Computed values

compound; symmetry; system; method; remark; volume [Å³ per atom]; experiment
zinc tin nitride; No. 160; at 3 GPa; SevenNet-0 (machine-learned potential); -; 13.8; -
GST225; No. 8; [001] axis strained uniaxially by +2%; PBE; -; 32.6; -
Cu3AgBr4 (copper silver bromide); No. 215; -; CHGNet 0.3.0+D3(BJ) (machine-learned potential); doubtful: the cell may not be fully relaxed; 23.7; -
Mg2Cd2S3Se; No. 65; +2% isotropic strain within the (010) plane; PBEsol+D3(BJ); -; 19.4; -
Ga2O3; P-3m1; -; PET-OMat-S (machine-learned potential); -; 11.9; Ga2O3 (C2/m): volume = 10.44 Å³/atom (273 K, diffraction)
wurtzite MgTe; P63mc; +2% biaxial strain in the (0001) plane; LDA; -; 33.0; unstrained MgTe (P63mc): volume = 32.42 Å³/atom (diffraction)
ordered RuGe0.25Si0.75; No. 146; -1.5% isotropic strain within the (0001) plane; PBEsol; -; 12.9; -
aluminium nitride; No. 194; at 1.5 GPa; r2SCAN+rVV10; -; 14.5; AlN (P63mc) at ambient pressure: volume = 10.43 Å³/atom (diffraction)
MoAl2B2 (molybdenum aluminum boride); No. 44; -; MACE-MPA-0 (machine-learned potential); -; 12.3; -
titanium(III) nitride; -; [111] axis strained uniaxially by +0.5%; GFN1-xTB (tight binding); -; 9.2; unstrained TiN (Fm-3m): volume = 9.51 Å³/atom (diffraction)
Li3Co2AgO6 (lithium cobalt silver oxide); No. 12; -; SevenNet-0 (machine-learned potential); -; 9.7; -
cubic CsSrBr3; Pm-3m; -; PBEsol; -; 41.1; -
La2Tl; P63/mmc; -; PBEsol; -; 31.0; -
ordered Al0.5Ga0.5P; No. 156; -; PW91; -; 21.2; -
TiNbN2 (titanium niobium nitride); No. 123; +0.75% isotropic strain within the (001) plane; PBE; -; 10.3; -
ScZnAlO4 (scandium zinc aluminum oxide); No. 160; +2% isotropic strain within the (0001) plane; r²SCAN; -; 11.0; -
Ba2TiSnO6; P4/mmm; +2% uniaxial strain along [100]; rigid-ion Morse (force field); -; 13.6; -
TiSi2O6; No. 21; +1.5% isotropic strain within the (001) plane; PBEsol; -; 15.9; -
CuScSn2O6; Amm2; -; LDA; -; 12.6; -
KLaTi2O6; Pmm2; -; r²SCAN; -; 12.0; -
Hf3Nb2N5 (hafnium niobium nitride); No. 166; at 3 GPa; r²SCAN; -; 11.1; -
ordered WGe0.5Si1.5; No. 65; -; r²SCAN; -; 13.8; -
InAlO3; Cm; +1.6% biaxial strain in the (010) plane; PET-OMAD-S (machine-learned potential); -; 11.4; -
WMoN2; Pmma; -; r²SCAN; doubtful: the cells may differ in a second way, such as a distortion that only some of them made, so their differences needn't come from the stated change; 10.0; -